First-principles data

barium bismuth tantalum oxide (Ba2BiTaO6) (Pmm2), +4.5% biaxial (100) strain at constant perpendicular cell length | HSE06@PBE | calculated bandgap energy 3.1 eV; vs measured: Ba2BiTaO6 (R-3): band gap = 3.2 eV (film, 40 nm, optical absorption)
Ti (Im-3m) | PBE | volume 17 Å³/atom; vs measured: volume = 17.68 Å³/atom (298 K, diffraction)
sodium nickel cobalt arsenide (Na2NiCoAs2) (P-4m2), (110) biaxial strain, ε = -0.75% | PBE | perpendicular strain ε⊥ along the (110) normal 0.395 %
ordered Al0.5In0.5N (P-6m2) | LDA | calculated bandgap energy 0.3 eV; vs measured: Al0.5In0.5N (alloy, wurtzite, P63mc): optical gap = 2.56 eV (film, sputtered on sapphire, degenerate n-type 10^20-10^21 cm-3, Burstein-Moss shifted)
barium bismuth tantalum sulfide (Ba2BiTaS6) (Fm-3m), at 8 GPa | HSE06@PBE | calculated direct band gap 1.704 eV
lutetium palladium phosphide (LuPd4P2) (P42/mnm) | PBEsol | formation energy per atom -0.8 eV atom⁻¹
Co6PtNi intermetallic (P-6m2), uniaxial [11-20] strain of -1% | BLYP | near-Fermi-level density of states (DOS, window half-width ≈ 0.2 eV) 0.691 states/eV per atom | spin polarization P close to the Fermi level -53.07 % | largest local spin magnetic moment μ_spin 1.649 μ_B
TiCr2Ge6 (C222) | r2SCAN (remark: doubtful) | volume 15 Å³/atom
Hf2ZrS6, sheet, -0.75% biaxial strain in its plane | PBE | calculated direct band gap 1.180 eV
MoVSSe3 (P3m1) | rev-vdW-DF2 | mass per unit volume 5.881 g cm⁻³ | average nearest-neighbor distance 2.471 Å | unit-cell parameter a 3.271 Å | lattice constant c 12.67 Å | mean distance d_avg of the 6 nearest atoms from the V site 2.481 Å
tetragonal BiOCl (P4/nmm), uniaxial [001] strain of -1% | PBE+D3(BJ) | E_strain 0.362 meV atom⁻¹ | uniaxial tensile stress (negative in compression) -0.431 GPa
MgHgS2 (P4/mmm) | PBE | volume 20 Å³/atom
ordered Sn0.1Si0.9 (Imm2) | PET-OMAD-S (machine-learned potential) | ΘD (elastic) 460.5 K
bismuth tantalum selenide (BiTaSe4) (Cm), (100) biaxial strain, ε = -1% | PBE+D3(BJ) | unit-cell parameter a 12.54 Å | b-axis length 3.584 Å | lattice constant c 6.711 Å | mass per unit volume 7.906 g cm⁻³ | average nearest-neighbor distance 2.623 Å | minimum first-shell coordination distance d_min of Se 2.507 Å
In3GaS4 (I-42m) | PBE (remark: doubtful: the gap is so narrow that the bands may be inverted) | hole effective mass (harmonic mean over directions) 0.593 m₀
cubic CsPbBr3 (Pm-3m), +1.5% shear strain between [110] and [001] | HSE06@PBE | calculated bandgap energy 2.0 eV
scandium indium aluminum nitride (Sc3InAl2N6) (Amm2) | mBJ | calculated direct band gap 2.558 eV
ordered WS0.75Se0.5Te0.75 (Pm), (001) biaxial strain, ε = -1.5% | r2SCAN+rVV10 | E_strain 7.452 meV atom⁻¹ | average in-plane stress (tensile positive) -3.468 GPa
In7P4As3 (Cm), (001) biaxial strain, ε = -1.2% | PBEsol+D3(BJ) | E_strain 2.965 meV atom⁻¹ | average in-plane stress (tensile positive) -1.534 GPa
SbAlPAs (P3m1) | PBE+D3 | formation energy per atom -0.1 eV atom⁻¹
hafnium tin sulfide (HfSnS4) (I-4) | MACE-MPA-0 (machine-learned potential) | volume 32 Å³/atom
ordered Hf0.25Zr0.25Ti0.5O2 (C2/m) | r2SCAN (remark: doubtful) | hole effective mass (harmonic mean over directions) 0.909 m₀
rhenium tungsten oxide (ReW2O9) (P-3m1), -3% strain along [11-20], no Poisson relaxation | PBE | near-Fermi-level density of states (DOS, window half-width ≈ 0.4 eV) 0.136 states/eV per atom | E_strain 16.44 meV atom⁻¹ | uniaxial tensile stress (negative in compression) -12.92 GPa
NaAsF4 (R-3m) | r2SCAN | formation energy per atom -2.3 eV atom⁻¹